{"formula": "Ge3Si", "sg": "#156", "xc": "LDA", "calculated band gap [eV]": 0.19}
{"formula": "Ba2SI2", "sg": "#72", "case": "+1.5% axial strain in the [010] direction", "xc": "PBE", "calculated band gap [eV]": 2.68}
{"formula": "Al2InGaS6", "sg": "#187", "xc": "r²SCAN", "electron effective mass [m_e]": 0.15}
{"formula": "SnGeSb4Se8", "sg": "#1", "xc": "GLLB-SC", "hole mass (harmonic mean over directions) [m_e]": 0.203}
{"formula": "CoPd", "sg": "#166", "xc": "PBE", "density of states within about 0.2 eV of the Fermi level [states/eV per atom]": 1.134, "mean Fermi velocity [10⁵ m/s]": 3.451, "spin polarisation near the Fermi level [%]": -74.80, "largest spin moment on one atom [μB]": 1.958, "experiment": "CoPd (alloy, Fm-3m): ordered moment = 2 μB (for Co, neutron diffuse scattering)"}
{"formula": "CSiO4", "sg": "C2", "xc": "PBEsol0", "calculated smallest direct gap [eV]": 8.815}
{"formula": "TaVC2", "sg": "P-6m2", "xc": "PBE", "density of states within about 0.2 eV of the Fermi level [states/eV per atom]": 0.573, "mean Fermi velocity [10⁵ m/s]": 4.425}
{"formula": "In2AlAs3", "sg": "I-4m2", "xc": "PET-OMAD-S (machine-learned potential)", "shear modulus (Hill average) [GPa]": 27.42, "Young's modulus (Hill average) [GPa]": 71.00, "elastic constant C11 [GPa]": 100.6, "elastic constant C12 [GPa]": 27.39, "elastic constant C13 [GPa]": 45.61, "elastic constant C33 [GPa]": 79.91}
{"formula": "InBAsP", "sg": "#25", "xc": "PET-OMat-S (machine-learned potential)", "lowest optical phonon at the zone centre (negative if imaginary) [cm⁻¹]": 85.52}
{"formula": "cubic perovskite KNiF3", "case": "+2.4% axial strain in the [110] direction", "xc": "PBEsol+U", "magnetic moment [μB/atom]": 0.00}
{"formula": "La3YO6", "sg": "#156", "xc": "PBEsol", "volume [Å³/atom]": 15.3}
{"formula": "W2S3Se", "sg": "#25", "xc": "PBE+D3(BJ)", "volume [Å³/atom]": 18.0}
{"formula": "Pb2SnSeTe2", "sg": "Cm", "case": "-2.25% biaxial strain in the (100) plane", "xc": "r²SCAN", "volume [Å³/atom]": 31.8}
{"formula": "Fe2CoNi2", "sg": "#166", "xc": "PBE", "density of states within about 0.2 eV of the Fermi level [states/eV per atom]": 1.143, "spin polarisation near the Fermi level [%]": -57.51, "largest spin moment on one atom [μB]": 2.440}
{"formula": "In5Sn", "sg": "#155", "xc": "PBE", "volume [Å³/atom]": 27.7}
{"formula": "Al4P2AsSb", "sg": "#25", "case": "+3% axial strain in the [001] direction", "xc": "PBE", "energy relative to the unstrained cell [meV/atom]": 5.060, "uniaxial stress, positive in tension [GPa]": 2.352}
{"formula": "Ga2CS", "sg": "#160", "case": "-2% axial strain in the [0001] direction", "xc": "MS2", "hole mass (harmonic mean over directions) [m_e]": 0.280, "energy relative to the unstrained cell [meV/atom]": 3.360, "uniaxial stress, positive in tension [GPa]": -3.143}
{"formula": "Sn", "sg": "#59", "xc": "revPBE", "remark": "doubtful: it includes the strain energy of another functional's geometry", "energy relative to the Pm-3m structure [meV/atom]": -37.78}
{"formula": "Pb3GeSSe2Te", "case": "atomically thin sheet, +1.5% uniaxial strain along the shortest lattice vector, other dimensions fixed", "xc": "PBE", "remark": "doubtful", "electron affinity [eV]": 3.58}
{"formula": "CdHgZn2Se4", "sg": "#156", "case": "ordered, space group P3m1, 10% unlike pairs", "xc": "PET-OMAD-S (machine-learned potential)", "formation energy [eV/atom]": -0.50}
{"formula": "Nb4WC2N3", "sg": "#187", "xc": "PBE", "volume [Å³/atom]": 11.0}
{"formula": "MgZn4Te5", "sg": "R3m", "xc": "PBEsol", "formation energy [eV/atom]": -0.47}
{"formula": "LaLuScAlO6", "sg": "#146", "xc": "MACE-MPA-0 (machine-learned potential)", "elastic constant C44 [GPa]": 44.00, "Poisson's ratio (Hill average)": 0.281, "longitudinal speed of sound in a polycrystal [km/s]": 5.745, "transverse speed of sound in a polycrystal [km/s]": 3.169, "elastic Debye temperature [K]": 447.9}
{"formula": "NbTa2Al6", "sg": "#21", "xc": "PBEsol", "density of states within about 0.2 eV of the Fermi level [states/eV per atom]": 0.725}